First-principles data

Task: estimate the HLE16 result for K<sub>2</sub>Te<sub>3</sub> [Pnma].
Answer: computed widest band gap in the vicinity of the Fermi level 0.921 eV and computed energy gap between occupied and unoccupied states 0.921 eV

Task: estimate the LDA result for a Te substitutional on Hf in HfS<sub>3</sub> [P2<sub>1</sub>/m] (25% Te doping) (remark: doubtful: the cells may differ in a second way, such as a distortion that only some of them made, so their differences needn't come from the stated change).
Answer: computed widest band gap in the vicinity of the Fermi level 0.797 eV and computed energy gap between occupied and unoccupied states 0.797 eV
Measurements on undoped HfS3 (ZrSe3 type, P21/m) find an optical gap of 2.8 eV (optical absorption).

Q: What does HSE06 give for a Ge substitutional on Bi in Ba<sub>2</sub>LuBiO<sub>6</sub> [C2/m] (1 out of 4)?
A: The computed widest band gap in the vicinity of the Fermi level is 2.779 eV, the computed energy gap between occupied and unoccupied states is 0.687 eV, the net magnetic moment of the simulation cell (spin only) is 1 Bohr magnetons and the maximum site-projected spin moment is 0.248 Bohr magnetons.

Task: estimate the PBEsol result for S substituting for O (next to 2 Ge) in GdMnGe2O7 [Cmme] (1 in 28).
Answer: computed widest band gap in the vicinity of the Fermi level 0.497 eV and computed energy gap between occupied and unoccupied states 0.497 eV

Task: estimate the DD-PBE0 result for a neutral As-on-P antisite (site 1 of 2) in ordered GaP<sub>0.75</sub>As<sub>0.25</sub> [Cmc2<sub>1</sub>] (32-site supercell).
Answer: computed widest band gap in the vicinity of the Fermi level 1.715 eV and computed energy gap between occupied and unoccupied states 1.715 eV
When GaP0.75As0.25 (alloy, F-43m) is measured, the band gap is 2.12 eV (300 K, indirect, single-crystal epitaxial film, optical measurement).

Q: What does HISS give for a Fe substitutional on Cu in triclinic CuWO<sub>4</sub> [P-1] (1 out of 4) (remark: not the ground state; doubtful)?
A: The computed widest band gap in the vicinity of the Fermi level is 2.386 eV.
Experimentally, undoped CuWO4 (P-1) has a band gap of 2.3 eV.

Task: estimate the HSE06 result for ordered Ga<sub>0.2</sub>Al<sub>0.8</sub>P<sub>0.4</sub>Sb<sub>0.6</sub> [Cm].
Answer: computed widest band gap in the vicinity of the Fermi level 1.377 eV and computed energy gap between occupied and unoccupied states 1.377 eV

Task: estimate the HSE06 result for a neutral O vacancy (site 7 of 8) in Cd4Sn5GeO16 [P-1] (26-atom cell).
Answer: computed widest band gap in the vicinity of the Fermi level 1.190 eV and computed energy gap between occupied and unoccupied states 0.863 eV

Q: What does GW (G0W0@r2SCAN) give for a neutral O vacancy defect (next to 4 Li and 2 Ru) in Li<sub>3</sub>RuO<sub>4</sub> [P2/c] (32-site supercell)?
A: The computed widest band gap in the vicinity of the Fermi level is 2.066 eV and the computed energy gap between occupied and unoccupied states is 2.066 eV.

Task: estimate the HSE06 result for tetragonal perovskite BaTiO<sub>3</sub>.
Answer: computed widest band gap in the vicinity of the Fermi level 3.335 eV and computed energy gap between occupied and unoccupied states 3.335 eV
As measured, it has a band gap of 3.2 eV.

Task: estimate the HSE06 result for a neutral H interstitial in Sr2TlSbO6 [R-3] (30-atom cell).
Answer: computed widest band gap in the vicinity of the Fermi level 1.962 eV and computed energy gap between occupied and unoccupied states 0.000 eV

Task: estimate the HSE06 result for a K substitutional on Ba in BaI<sub>2</sub>O<sub>6</sub> [C2/c] (1 out of 4).
Answer: computed widest band gap in the vicinity of the Fermi level 4.735 eV and computed energy gap between occupied and unoccupied states 0.000 eV